Computed values

* PbS (space group P63mc), -2% biaxial strain in the (0001) plane: r2SCAN0 calculated Eg^dir 1.869 eV; vs lab value: unstrained PbS (rocksalt, Fm-3m): smallest direct gap 0.41 eV (300 K, direct)
* BaNb2O6 (space group Pmma), +1.6% biaxial strain in the (010) plane: EV93 calculated Eg^dir 2.647 eV; vs lab value: unstrained BaNb2O6 (C2221): band gap 3.84 eV (powder, diffuse reflectance)